Simulation summary

GFN1-xTB (tight binding) gives InGa₂PAs₂ in I4̄m2 a mean atomic volume of 24.2 Å^3/atom.

DFT-LDA predicts that ordered Ta₀.₅Nb₀.₅W in F4̄3m has a bulk elastic modulus of 269 GPa.

r2SCAN meta-GGA gives ordered Na₀.₅Rb₀.₅Te₀.₅Se₀.₅ in P3m1 a formation energy per atom of -0.88 eV per atom.

HSE06 hybrid DFT gives Mo₃As₂P in P6̄2c a calculated bandgap energy of 0.00 eV.

r2SCAN meta-GGA predicts that chalcopyrite zinc germanium arsenide in I4̄2d (+3.6% biaxial strain in the (001) plane, other dimensions held) (remark: without LO-TO splitting) has a highest-frequency Γ mode without LO–TO splitting of 249 cm⁻¹. As measured, unstrained ZnGeAs2 (I-42d) has a highest zone-centre phonon of 276 cm⁻¹ (room-temperature micro-Raman).

PET-MAD-S 1.6 (machine-learned potential) gives ordered PtGeTe₀.₇₅S₀.₂₅ in R3 a vt (polycrystal) of 2.547 km/s and a ΘD (elastic) of 310.8 K.

r2SCAN meta-GGA predicts that D022 hafnium trialuminide has a theoretical density of 6.328 g/cm^3, a mean NN distance of 2.774 Å, a unit-cell edge length a of 3.923 Å, a cell parameter along the c axis of 8.847 Å and a mean Hf-site bond distance (CN = 12) of 2.896 Å. Experiment gives it a = 3.893, c = 8.925 Å (D022).

r²SCAN-L predicts that AgRhCuSi in F4̄3m has a mean atomic volume of 13.8 Å^3/atom.

r²SCAN+SOC predicts that Ba₂Lu₂O₅ in P4/mmm has a mean atomic volume of 17.1 Å^3/atom.

r2SCAN meta-GGA predicts that MgScPt in Cmcm (-4.5% biaxial strain in the (001) plane, other dimensions held) has a mean NN distance of 2.664 Å, a minimum first-shell distance around Pt of 2.656 Å and a longest center-to-vertex distance in the Pt coordination polyhedron of 2.899 Å.

r²SCAN+D3(BJ) predicts that Mg₂SnS₃O in Cm (remark: doubtful) has a static k value of 10.1.

HSE06 hybrid DFT gives CoNi₂Ga in P4/mmm (on the lattice of PtNi2Ga) a net magnetization of 0.70 μB/atom.

PET-OMat-S (machine-learned potential) gives Ba₂N₂H in C2/c a lowest optical-branch frequency at the BZ center (negative for an imaginary mode) of 59.51 cm⁻¹.

LDA (VWN) gives MoMn₂Al in Fm3̄m (-4.5% biaxial strain in the (001) plane) a density of states within about 0.2 eV of the Fermi energy of 1.139 states/eV per atom, an average Fermi velocity of 2.137 10⁵ m/s, a near-EF spin polarization of -36.73 % and a largest atomic spin magnetic moment of 0.971 μB.

r2SCAN meta-GGA gives Y₂CuAgSn in Amm2 (at 6 GPa) (remark: without LO-TO splitting) a highest-frequency Γ mode without LO–TO splitting of 208 cm⁻¹.

DFT (PBEsol) gives ordered CsCuTe₀.₂₅Se₀.₇₅ in Cm a mean atomic volume of 36.6 Å^3/atom.

HISS predicts that RaCaSe₂ in R3̄m has a lowest optical-branch frequency at the BZ center (negative for an imaginary mode) of 82.35 cm⁻¹.

PBEsol+DMFT predicts that Nb₃Au in P4/mmm has a highest long-lived on-site d-electron moment in the paramagnetic (PM) phase of 0.132 μB, a maximum instantaneous local moment of a d shell of 1.762 μB and a quasiparticle mass enhancement 1/Z of 1.112.

r2SCAN meta-GGA gives Fr2CuAgTiS4 in C222 a longest center-to-vertex distance in the S coordination polyhedron of 2.586 Å.

AM05 gives ordered Ba₀.₅Sr₀.₅Ag₂S₂ in C2/m a mean atomic volume of 22.3 Å^3/atom.

HSE06+D3 predicts that AsSeCl in P3m1 (+3% biaxial strain in the (0001) plane, other dimensions held) has a calculated Eg (direct) of 1.808 eV, a strain energy Es of 14.21 meV per atom and an average in-plane stress (tensile positive) of 2.976 GPa.

DFT-LDA predicts that diamond (carbon) has a calculated bandgap energy of 4.17 eV. Experimentally, C (Fd-3m) has a band gap of 5.4 eV (diamond, 0 K).

DFT-LDA predicts that Ag2In2Zr2TeSe5 in Pm has a calculated bandgap energy of 0.30 eV.

rMS-RPBEl predicts that InGaAl3P5 in Imm2 (+1% biaxial strain in the (001) plane, other dimensions held) has a calculated bandgap energy of 1.83 eV.